1. Zn7Ba8NaAs8F8 (I-4m2): r2SCANh volume 21.8 Å³ per atom
2. Nb8Mo8Al4C12O (P63/mmc), no spin: DFT-r2SCAN volume 12.2 Å³ per atom
3. Zr3Sr4O10 (Pbca): DFT-HSE06 volume 14.4 Å³ per atom
4. ZrFeSi2 (Cmce): DFT-r2SCAN volume 14.4 Å³ per atom
5. Ir2Tb2Si (C2/c): DFT-r2SCAN volume 19.7 Å³ per atom
6. Ga2Ca3N4 (I4_1/acd): DFT-r2SCAN volume 13.8 Å³ per atom
7. PdTa2S6 (C2/m): r2SCAN+rVV10 volume 19.5 Å³ per atom [experiment: volume = 19.25 Å³/atom (diffraction)]
8. Ti15NbN8 (Imm2): DFT-r2SCAN volume 12.4 Å³ per atom
9. TcV8 (I4/mmm): DFT-r2SCAN volume 13.3 Å³ per atom
10. TaTiC (P3m1): DFT-r2SCAN volume 13.4 Å³ per atom
11. 1T-vanadium(IV) selenide: r2SCAN+rVV10 volume 20.5 Å³ per atom
12. Sc3SbTe2 (R-3m): DFT-r2SCAN volume 25.6 Å³ per atom
13. Tl5Gd3 (Cmcm): DFT-r2SCAN volume 27.2 Å³ per atom
14. Heusler SnZrCo2 (Fm-3m): DFT-r2SCAN volume 15.3 Å³ per atom [experiment: volume = 15.13 Å³/atom (diffraction)]
15. GaCu2Te3 (Imm2): DFT-r2SCAN volume 26.4 Å³ per atom
16. BaBF10P (P-62m): DFT-r2SCAN volume 14.8 Å³ per atom